Calculated properties

When tetragonal MnNaKH6 (space group P4/nmm, No. 129) is calculated with HSE06, the maximum local spin moment is 3.215 μ_B. We ran PBEsol on monoclinic Sn4Cu2Co (space group C2/m, No. 12) and found that its lowest q = 0 optical phonon frequency ν_opt (minus sign if imaginary) is 79.41 cm⁻¹. We ran PBE0 on triclinic Al2GaIn2BAs6 (space group P1, No. 1) (P1 order with 60% unlike pairs) (remark: doubtful: it includes the strain energy of another functional's geometry) and found that its energy per atom referenced to the Cm-ordered phase with 30% unlike pairs is -0.921 meV/atom. When monoclinic BaSCl (space group C2/m, No. 12) is calculated with PET-MAD-S 1.6 (machine-learned potential), the B0 is 24 GPa. We ran PBEsol on trigonal PbTiScN (space group P-3m1, No. 164) and found that its elastic tensor component C33 is 220.4 GPa, its elastic tensor component C44 is 63.69 GPa, its Voigt-Reuss-Hill Poisson ratio ν_VRH is 0.245, its longitudinal acoustic velocity (polycrystalline average) is 5.195 km s⁻¹, its transverse elastic wave velocity in the polycrystal is 3.017 km s⁻¹ and its elastic-constant Debye temperature TD is 396.3 K. We ran LDA on tetragonal Tl2TeCl4Br2 (space group I4/mmm, No. 139) and found that its hole effective mass (harmonic mean over directions) is 3.380 m0. When cubic Ag4TeO4S (space group P2_13, No. 198) (at 5 GPa) is calculated with mBJ, the theoretical bandgap is 1.93 eV. When MnC18N5H16O4 (space group P-1) (+1.5% uniaxial strain along [001]) is calculated with mBEEF (remark: doubtful), the CBM effective mass is 2.96 m0. When tetragonal Pt3CoY2Si4 (space group P-4m2, No. 115) is calculated with vdW-DF-C09 (remark: doubtful: it includes the strain energy of another functional's geometry), the formation enthalpy is -1.04 eV/atom. Measurements on unstrained ZnS (zincblende, F-43m) find a refractive index of 2.25 (at 10600 nm). We ran HSE06 on 4H-ZnS (space group P6_3mc, No. 186) (+0.5% biaxial strain in the (11-20) plane) and found that its strong-absorption edge at α = 10 × 10⁴ cm⁻¹ is 4.710 eV, its 589 nm reflectivity is 15.47 %, its 589 nm refractive index is 2.296, its optical constant k at λ = 589 nm is 0.000, its 193 nm refractive index is 2.961 and its optical constant k at λ = 193 nm is 1.183. We ran PBEsol on hexagonal AlCr2MoC2 (space group P6_3/mmc, No. 194) and found that its lowest q = 0 optical phonon frequency ν_opt (minus sign if imaginary) is 56.57 cm⁻¹. As measured, unstrained C6H11NO5 (P1) has a volume of 8.15 Å³/atom (150 K, diffraction). We ran r2SCAN+D3(BJ) on triclinic C6H11NO5 (space group P1, No. 1) (+1% uniaxial strain along [010]) and found that its volume is 8.0 Å³/atom. When LaPd4Al3 (space group C2/m) (-1% biaxial strain in the (0001) plane) is calculated with TM, the near-Fermi-level density of states (DOS, window half-width ≈ 0.2 eV) is 0.526 states/eV per atom. We ran HSE06 on rhombohedral Sn4SiC3 (space group R3m, No. 160) and found that its theoretical bandgap is 0.00 eV. When monoclinic C10H4Br4N2 (space group Cc, No. 9) (at 4 GPa) is calculated with HISS, the CBM effective mass is 2.12 m0. We ran MS-B86bl on hexagonal Ga3PtCd3Ge2 (space group P-62m, No. 189) (at 6 GPa) and found that its volume is 17.9 Å³/atom. When orthorhombic KCO2H (space group Cmcm, No. 63) (+2% biaxial strain in the (100) plane) is calculated with optPBE-vdW, the theoretical bandgap is 4.27 eV. We ran HISS on monoclinic Au2TiHf (space group C2/m, No. 12) (+3.6% uniaxial strain along [100], other dimensions held) and found that its magnetic moment per atom is 0.41 μB/atom. We ran HSE06 on hexagonal AlAgZr (space group P-62m, No. 189) and found that its lowest q = 0 optical phonon frequency ν_opt (minus sign if imaginary) is 94.28 cm⁻¹. We ran r²SCAN on monoclinic MoHfZr4N6 (space group C2/m, No. 12) and found that its average of the 4 shortest interatomic distances from the Mo site is 2.110 angstrom. We ran mBEEF on CsTaCl6 (space group C2/m) (remark: doubtful) and found that its CBM effective mass is 2.00 m0. We ran mBJ on SnGeO2 (space group Pc) (+1% biaxial strain in the (010) plane) and found that its theoretical minimum direct band gap is 2.424 eV. We ran LDA (VWN) on hexagonal InFe3 (space group P6_3/mmc, No. 194) (spins up-up-down) and found that its magnetic moment per atom is 0.34 μB/atom. When tetragonal Al8Fe4Zr (space group I4/mmm, No. 139) (at 5 GPa) is calculated with PBEsol+DMFT, the largest screened d-shell local moment in the paramagnetic phase is 0.887 μ_B, the maximum equal-time d-shell moment is 1.856 μ_B and the quasiparticle mass renormalization is 2.386.